DFT results

| Crystal | Space group | Method | Result | measured |
|---|---|---|---|---|
| ScAlGe | Cmcm | r2SCAN | magnetic moment per atom 0.00 μB per atom | - |
| GaInS3 | Cmc2_1 | DD-RSH-CAM with spin-orbit coupling | calculated VBM–CBM gap 3.23 eV | GaInS3 (P61): band gap 2.73 eV (imaging spectroscopic ellipsometry) |
| Ruddlesden-Popper Sr2ZrO4 | I4/mmm | r2SCAN | modulus of rigidity 73 GPa; Young's modulus 184 GPa | - |
| MgBeSn2As4 | I-4 | r²SCAN+rVV10 | equilibrium crystal shape (ECS) elongation 1.09; flatness of the equilibrium crystal shape 1; area fraction of the dominant facet family in the Wulff shape 34 %; mean surface energy of the equilibrium morphology 0.87 J/m2; energy of formation of a 5 nm nanocrystal -0.137 eV per atom; particle sphericity from the Wulff construction 0.96 | - |
| Au7Cr | Fm-3m | r2SCAN | volume 17.3 Å³ per atom | - |
| MnP-type PdGe | - | PBEsol | modulus of rigidity 52 GPa; Young's modulus 139 GPa | - |
| Th2S3 (1 0 1) | Pnma | r2SCAN | surface energy per unit area 0.74 J/m2 | - |
| AgIn3As2Se2 | P-4m2 | QSGW | calculated VBM–CBM gap 0.78 eV | - |